First-principles data

La3Ni2N6 in I4/mmm, #139
functional: PBEsol+DMFT
theoretical energy gap: 0.00 eV

tetragonal Y2Ge2O7
functional: r2SCAN
theoretical energy gap: 4.69 eV

Cu3AsS3Se in Cm, -2.25% biaxial strain in the (010) plane
functional: HSE06
remark: doubtful
theoretical energy gap: 0.55 eV

Pb2Cd3Se3Te2 in R3m, #160, on the lattice of Hg2Cd3Se3Te2
functional: WC
theoretical energy gap: 0.45 eV

Pd2Se3 in R-3m, #166, at 2 GPa
functional: HSEsol
theoretical energy gap: 0.00 eV

KAlSe2 in I-42d, #122, at 8 GPa
functional: MN15
theoretical energy gap: 5.19 eV

BaIn2O4 in P21/m, #11, +1.6% biaxial strain in the (100) plane
functional: HSE06
theoretical energy gap: 3.58 eV
observed: unstrained BaIn2O4 (monoclinic, P21/c): band gap 2.8 eV (powder, diffuse reflectance)

Ba3MoO6 in C2/m, #12
functional: HSE06
theoretical energy gap: 3.31 eV

MoB-type WB
functional: HSE06
theoretical energy gap: 0.00 eV
observed: band gap 0 eV (a metal, no gap)

Y3ScO6 in R3, #146, +1.6% uniaxial strain along [0001], other dimensions held
functional: revM11
theoretical energy gap: 11.63 eV

SrCu2PbSb2 in P-3m1, #164
functional: HSE06
theoretical energy gap: 0.00 eV

Ir7Pb in Fm-3m, #225
functional: LDA
theoretical energy gap: 0.00 eV

ScSbSe3 in P21/m, #11, +0.8% biaxial strain in the (001) plane
functional: HSE06+D3
theoretical energy gap: 1.17 eV

HfZrTi2Se8, 2D form, +0.5% uniaxial strain in its plane, at right angles to a shortest lattice vector
functional: N12-SX
theoretical energy gap: 0.64 eV

Ba4Zn2PNAs2 in Pm, #6, -1.5% biaxial strain in the (001) plane
functional: r2SCAN50
remark: doubtful: the step to a band edge, which was taken from another method's bands, may not hold here
theoretical energy gap: 3.20 eV

Al3BN4 in R3m
functional: r2SCAN
theoretical energy gap: 3.61 eV

LaNbCo4 in F-43m, #216
functional: HSE06
theoretical energy gap: 0.00 eV

InCuTiCl6 in P312, #149, +1.5% biaxial strain in the (0001) plane
functional: WC
theoretical energy gap: 0.37 eV

In3GaAl2N6 in Pm, Pm order with 38% unlike pairs
functional: r2SCAN
theoretical energy gap: 1.21 eV

Ti2S3Te in P3m1, #156, at 2 GPa
functional: HSE06+D3(BJ)
theoretical energy gap: 0.00 eV

MgTi2TaO6 in R3, #146, -1.6% biaxial strain in the (0001) plane
functional: r2SCAN
theoretical energy gap: 0.00 eV

LaCoGe3 in I4mm, #107, +1% biaxial strain in the (001) plane
functional: PBEsol
theoretical energy gap: 0.00 eV
observed: unstrained LaCoGe3 (I4mm): band gap 0 eV (a metal, no gap)

BaOsGeO6 in P312
functional: GW (G₀W₀@HSE06)
remark: doubtful
theoretical energy gap: 2.17 eV

Na3Ag3As2 in R-3m, #166, +1.2% uniaxial strain along [1-100]
functional: HSE06
theoretical energy gap: 0.86 eV

langasite-type Ca3Al3Si2NbO14
functional: HSE06
theoretical energy gap: 5.60 eV

NiCu4Al2 in R-3m, #166
functional: PBEsol
theoretical energy gap: 0.00 eV

C14H12Br4 in P-1, #2, at 1.5 GPa
functional: HSE06+D3
theoretical energy gap: 3.14 eV

Mn3Fe3PtPd in P4mm, #99, on the lattice of Mn3Fe3PtNi
functional: N12
remark: doubtful
theoretical energy gap: 0.00 eV

SrCaMgAl7 in P-4m2, #115, at 6 GPa
functional: PBEsol
theoretical energy gap: 0.00 eV

La3B2C2As2 in C2/m
functional: HSE06
theoretical energy gap: 0.00 eV

NiIn4Ag in P4/mmm, #123, +0.5% biaxial strain in the (001) plane
functional: PBEsol+DMFT
theoretical energy gap: 0.00 eV

A15 V3Sn
functional: HSE12s
theoretical energy gap: 0.00 eV
observed: band gap 0 eV (A15, a metal, no gap)